We ran GGA-PBEsol on orthorhombic aluminum tetraoxycarbide (space group Cmc2$_1$) and found that its volume is 12.5 Å³ per atom. As measured, it has a volume of 12.46 Å³/atom (diffraction).